First-principles data

Q: What does AM05 give for rhombohedral PdAu (R-3m) (remark: doubtful)?
A: The D(E) averaged from about 0.2 eV below to about 0.2 eV above EF is 0.621 states/eV per atom.

Q: What does PBE give for monoclinic Li4RuIrO6 (C2)?
A: The mean atomic volume is 9.2 Å^3/atom.

Task: estimate the MACE-MPA-0 (machine-learned potential) result for tetragonal Sr3Ru2O7 (I4/mmm).
Answer: formation energy -2.09 eV atom⁻¹

Task: estimate the rev-vdW-DF2 result for a sheet of SnGeSeTe (+1.6% uniaxial strain along a shortest lattice vector, other dimensions held) (remark: doubtful).
Answer: electron affinity χ 3.48 eV

Q: What does PBE give for cubic MnSe2 (Pa-3) (spin-polarized, FM)?
A: The D(E) averaged from about 0.4 eV below to about 0.4 eV above EF is 0.646 states/eV per atom, the spin polarisation in the vicinity of the Fermi level is -76.48 % and the maximum local spin moment is 1.173 μB.
Experimentally, MnSe2 (pyrite, Pa-3) has an ordered moment of 5 μB (for Mn).

Q: What does PBE give for orthorhombic Ga2AlAs3 (Imm2)?
A: The mean atomic volume is 23.7 Å^3/atom.

Q: What does PBEsol give for trigonal HfSnS3Se (P3m1) (uniaxially strained by +1.2% along [1-100])?
A: The directional harmonic mean hole mass ⟨1/mh*⟩⁻¹ is 0.301 m_0.

Task: estimate the PBEsol result for monoclinic SrC2N2S2 (C2/c) (-2% equibiaxial strain in (001)).
Answer: calculated lowest direct bandgap 3.705 eV

Q: What does optB86b-vdW give for trigonal WAsBr (P-3m1)?
A: The D(E) averaged from about 0.4 eV below to about 0.4 eV above EF is 0.220 states/eV per atom and the energy relative to the ordered P63mc structure is 22.95 meV atom⁻¹.

Task: estimate the PBE+D3(BJ) result for a sheet of Sb2SSeI2.
Answer: ionization potential (IP) 6.05 eV

Task: estimate the rigid-ion Morse (force field) result for monoclinic ordered Sn0.75Ge0.25O2 (P2) (uniaxially strained by +2% along [010]).
Answer: mean atomic volume 11.3 Å^3/atom

Task: estimate the LDA result for tetragonal RbGaF4 (I-4m2).
Answer: modulus of rigidity (Hill average) 14.95 GPa, polycrystalline Young's modulus (Hill) 39.10 GPa, elastic stiffness coefficient c11 62.23 GPa, elastic stiffness coefficient c12 20.00 GPa and elastic stiffness coefficient c13 25.09 GPa

Q: What does PBE give for beta-Zn2V2O7 (C2/m)?
A: The mean atomic volume is 13.1 Å^3/atom.
Experiment gives it a volume of 12.71 Å³/atom (diffraction).

Task: estimate the LDA result for hexagonal SrAu5 (P6/mmm).
Answer: D(E) averaged from about 0.2 eV below to about 0.2 eV above EF 0.374 states/eV per atom

Task: estimate the PBE result for SnGeO4 (Pmn21) (+2% biaxial strain in the (010) plane, other dimensions held) (remark: doubtful: the gap is so narrow that the bands may be inverted).
Answer: electron effective mass m* 0.14 m_0

Q: What does PBE give for rhombohedral ordered Mg0.4Cd0.2Zn0.4O (R3m) (R3m atomic arrangement with 30% mixed pairs)?
A: The crystal density is 4.690 g/cm3, the average nearest-neighbor distance ⟨dNN⟩ is 2.009 Å, the a-axis lattice constant is 3.321 Å and the c-axis lattice parameter is 82.70 Å.